DFT results

With r2SCAN, we obtain for A15 V3Si a smallest zone-centre mode Grüneisen parameter γi (ω > 50 cm⁻¹) of 1.16, a −∂ln ω/∂ln V of the highest-frequency phonon at Γ of 2.05, a pressure derivative of the highest zone-centre vibrational frequency of 3.47 cm⁻¹ per GPa, a maximum phonon frequency ω_max at the Gamma point (no NAC) of 348 cm-1, a pressure derivative of the highest Raman-active phonon frequency of 2.00 cm⁻¹ per GPa and a hydrostatic bulk modulus of 205 GPa. Experimentally, CuGaO2 (R-3m) has a highest zone-centre phonon of 729 cm⁻¹ (rhombohedral delafossite, Raman spectroscopy). Calculations on delafossite CuGaO2 (space group R-3m) with r2SCAN yield a smallest zone-centre mode Grüneisen parameter γi (ω > 50 cm⁻¹) of -0.10, a −∂ln ω/∂ln V of the highest-frequency phonon at Γ of 1.18, a pressure derivative of the highest zone-centre vibrational frequency of 5.15 cm⁻¹ per GPa, a maximum phonon frequency ω_max at the Gamma point (no NAC) of 722 cm-1, a pressure coefficient of the highest-frequency Raman-active mode of 5.15 cm⁻¹ per GPa and a hydrostatic bulk modulus of 165 GPa. Calculations on low-cristobalite GaPO4 with r2SCAN yield a smallest zone-centre mode Grüneisen parameter γi (ω > 50 cm⁻¹) of -0.12, a −∂ln ω/∂ln V of the highest-frequency phonon at Γ of -0.08, a pressure derivative of the highest zone-centre vibrational frequency of -4.44 cm⁻¹ per GPa, a maximum phonon frequency ω_max at the Gamma point (no NAC) of 1182 cm-1, a pressure coefficient of the highest-frequency Raman-active mode of -4.44 cm⁻¹ per GPa and a hydrostatic bulk modulus of 21 GPa. Calculations on ScIrGe (space group Pnma) with r2SCAN yield a smallest zone-centre mode Grüneisen parameter γi (ω > 50 cm⁻¹) of 1.30, a −∂ln ω/∂ln V of the highest-frequency phonon at Γ of 1.68, a pressure derivative of the highest zone-centre vibrational frequency of 3.04 cm⁻¹ per GPa, a maximum phonon frequency ω_max at the Gamma point (no NAC) of 294 cm-1, a pressure derivative of the highest Raman-active phonon frequency of 3.04 cm⁻¹ per GPa and a hydrostatic bulk modulus of 163 GPa. With r2SCAN, we obtain for MoAlGe (space group No. 153) a smallest zone-centre mode Grüneisen parameter γi (ω > 50 cm⁻¹) of 0.23, a −∂ln ω/∂ln V of the highest-frequency phonon at Γ of 1.54, a pressure derivative of the highest zone-centre vibrational frequency of 3.23 cm⁻¹ per GPa, a maximum phonon frequency ω_max at the Gamma point (no NAC) of 365 cm-1, a pressure derivative of the highest Raman-active phonon frequency of 3.11 cm⁻¹ per GPa and a hydrostatic bulk modulus of 174 GPa. With r2SCAN, we obtain for TlPr3O6 (space group No. 36) a smallest zone-centre mode Grüneisen parameter γi (ω > 50 cm⁻¹) of -0.22, a −∂ln ω/∂ln V of the highest-frequency phonon at Γ of 1.20, a pressure derivative of the highest zone-centre vibrational frequency of 5.50 cm⁻¹ per GPa, a maximum phonon frequency ω_max at the Gamma point (no NAC) of 563 cm-1, a pressure coefficient of the highest-frequency Raman-active mode of 5.50 cm⁻¹ per GPa and a hydrostatic bulk modulus of 123 GPa.